Calculated properties

| formula | space group | method | remark | result | experiment |
|---|---|---|---|---|---|
| weissbergite (thallium antimony sulfide) | - | DFT-PBE | - | static permittivity 50 | static permittivity = 11.891 (300 K) |
| B2 IrAl | - | vdW-DF2 | - | energy of formation -0.9 eV/atom | formation enthalpy = -185 kJ/mol (give or take 0.018, by direct synthesis calorimetry) |
| BiO(IO3) | Pca21 | DFT-r2SCAN | - | volume 15 Å³/atom | volume = 14.96 Å³/atom (296 K, diffraction) |
| 2H-tin(IV) sulfide | - | RPBE | it relaxed far from the starting structure | electronic permittivity 5.11 | electronic permittivity = 7.6 (in the basal plane, infrared reflectivity) |
| LaB<sub>6</sub> (lanthanum hexaboride) | Pm-3m, #221 | rVV10 | - | lattice constant a 4.164 Å | a = 4.157 Å (cubic hexaboride, 300 K, powder XRD) |
| trigonal selenium | - | r²SCAN+D4 | - | volume 28 Å³/atom | volume = 27.10 Å³/atom (diffraction) |
| GaCl<sub>3</sub> (gallium(III) chloride) | C2/m, #12 | PET-OMATPES (a learned potential that was trained on r²SCAN), at its own relaxed structure and not DFT's | - | energy of formation -1.3 eV/atom | formation enthalpy = -525 kJ/mol, or -1.36 eV/atom (298 K, thermochemical tables) |
| TlTiO(PO4) | Pna21 | DFT-PBE | - | energy of formation -2.3 eV/atom | - |